Calculated properties

crystal; symmetry; case; method; remark; result; measured
Au4NBr; P-43m; -; r²SCAN+rVV10; -; formation energy 0.52 eV per atom; -
ordered Mg0.75Zn0.25S; Pm-3m, #221; -; PET-OMat-S (machine-learned potential); -; formation energy -1.20 eV per atom; -
TiSSe; -; two-dimensional (2D) nanosheet, keeping the ZrSSe lattice; DFT-PBEsol; doubtful; EA 5.36 eV; -
Pd2CoFe; F-43m, #216; -; DFT-PBEsol; -; "electronic density of states near the Fermi level (within about 0.2 eV) 1.046 states/eV per atom; mean Fermi velocity ⟨vF⟩ 2.553 10⁵ m/s; DOS spin polarization near EF -68.51 %; largest atomic spin magnetic moment 3.049 μB"; -
ordered Cd0.75Hg0.25Te; P-43m, #215; +2% biaxial strain in (001), no Poisson relaxation; PET-OMat-S+D3(BJ) (machine-learned potential); -; "E_strained − E_unstrained 6.920 meV per atom; average in-plane normal stress (+ tensile, − compressive) 1.523 GPa"; -
tiemannite (HgSe); -; ε_biax = -1.2% in the (111) plane; PBEsol+D3(BJ)-ATM; -; "E_strained − E_unstrained 2.127 meV per atom; average in-plane normal stress (+ tensile, − compressive) -1.003 GPa"; -
SnLi8O6; P6_3cm, #185; -; DFT-PBEsol; -; "harmonic average of the effective mass of holes over crystal directions 2.011 m₀; isotropic shear modulus μ (Hill approximation) 43.15 GPa; E_VRH 108.4 GPa; elastic tensor component C11 126.1 GPa; elastic tensor component C12 55.48 GPa"; -
Ga2ZrSc; Pmmm, #47; ε_biax = -1% in the (001) plane; DFT-PBEsol; -; volume 17.9 Å³ per atom; -
CaPbTi2O6; I-42m; -; SevenNet-0 (machine-learned potential); -; formation energy -2.74 eV per atom; -
ordered MoSe1.5Te0.5; P3m1, #156; uniaxial strain ∥ [11-20]: -1.5%; optB88-vdW; -; "E_strained − E_unstrained 2.319 meV per atom; tension-positive uniaxial stress -2.202 GPa"; -
hexagonal diamond Si; P63/mmc; -1% uniaxial strain along [1-100]; PET-OMat-S (machine-learned potential); -; "E_strained − E_unstrained 1.021 meV per atom; tension-positive uniaxial stress -1.618 GPa"; -
Sn2Al2Pd; P-3m1, #164; -; PET-OMat-S (machine-learned potential); without LO-TO splitting; ω_max(Γ) 266 1/cm; -
SiPb; I-4m2; -; DFT-PBEsol; -; "electronic density of states near the Fermi level (within about 0.2 eV) 0.493 states/eV per atom; mean Fermi velocity ⟨vF⟩ 11.54 10⁵ m/s"; -
Ti4CN; I-4m2, #119; ε_biax = +1% in the (001) plane; optB88-vdW; -; electronic density of states near the Fermi level (within about 0.2 eV) 0.562 states/eV per atom; -
GaLu2P3; P-6m2, #187; -; DFT-r2SCAN; -; formation energy -0.98 eV per atom; -
cubic WCaSr2O6; -; at 8 gigapascals; PET-MAD-S 1.6+D3(BJ) (machine-learned potential); -; volume 13.2 Å³ per atom; WCaSr2O6 (P21/c) at ambient pressure: volume = 13.84 Å³/atom (293 K, diffraction)
NbS2Cl2; C2/m, #12; -; HSE06@PBE; -; calculated min. direct gap 2.334 eV; -
Zn2SSe; I212121; -; DFT-PBEsol; -; E_rel (reference: P-4m2 ordering, 33% unlike pairs) -1.470 meV per atom; -
Sc2RuBiO6; R3, #146; at 5 gigapascals; DFT-PBEsol; -; "a 5.392 angstrom; c 14.30 angstrom; theoretical density 6.862 g/cm^3; nearest-neighbor distance averaged over all atoms 2.051 angstrom; average distance from the Sc site to its 6 nearest neighbors 2.105 angstrom"; -
Ga2S2Te; I4_1md, #109; -; r²SCAN+D3(BJ); doubtful; harmonic average of the effective mass of holes over crystal directions 1.689 m₀; -
Ti2ZrHfO8; P2, #3; -; DFT-HSE06; -; calculated min. direct gap 4.466 eV; -
4H-ZnS; -; -; DFT (LDA); doubtful: it includes the strain energy of another functional's geometry; total energy with respect to the R3m structure (form 1) -0.11 meV per atom; -
NbMn2TiO8; Cmmm, #65; -; DFT-r2SCAN; not the ground state; "electronic density of states near the Fermi level (within about 0.4 eV) 0.189 states/eV per atom; DOS spin polarization near EF 94.59 %"; -
Ti6CN5; C2/m, #12; -; PET-OMAD-S (machine-learned potential); without LO-TO splitting; ω_max(Γ) 698 1/cm; -